PBEsol+SOC run on tetragonal Co-Mn-Fe compound Co2MnFe (P4/mmm, #123) finished: theoretical band gap = 0.00 eV
HSE06 run on CdZnSi2As4 (I-4), +2% biaxial strain in the (100) plane finished: theoretical band gap = 1.47 eV
HSE06 run on CdZn4O5 (R3m) finished: theoretical band gap = 1.75 eV
PBEsol run on triclinic ordered MgAl0.75Ga0.25AsO (P1, #1) finished: theoretical band gap = 1.06 eV
HSE06 run on monoclinic ordered Cu2CdSi0.5Ge0.5S4 (Pm, #6) finished: theoretical band gap = 2.00 eV
LDA run on rhombohedral zirconium aluminum carbide Zr2AlC (R-3m, #166), lattice fixed to that of Zr2GaC finished: theoretical band gap = 0.00 eV
HSE06 run on 3R-molybdenum ditelluride, P = 3 GPa finished: theoretical band gap = 1.00 eV; vs experiment: MoTe2 (2H, P63/mmc) at ambient pressure: band gap = 0.88 eV (300 K, infrared measurement at ambient conditions)
r²SCAN run on cubic Ti-Rh compound Ti3Rh (Pm-3n, #223), lattice fixed to that of Ti3Au finished: theoretical band gap = 0.00 eV
HSE06 run on orthorhombic ordered Sr0.5Ba0.5Al (Amm2, #38) finished: theoretical band gap = 0.00 eV
PBEsol run on monoclinic cadmium tin sulfide CdSnS2 (C2/m, #12), +2.4% equibiaxial strain in (001) finished: theoretical band gap = 0.00 eV
r2SCAN0 run on monoclinic InSbS4 (P2/m, #10), uniaxial strain ε = -1% along [010] finished: theoretical band gap = 2.01 eV
PBEsol run on Li2MnSnSe4 (I-4), +3% biaxial strain in the (001) plane, other dimensions held finished: theoretical band gap = 1.14 eV; vs experiment: unstrained Li2MnSnSe4 (orthorhombic): band gap = 2.03 eV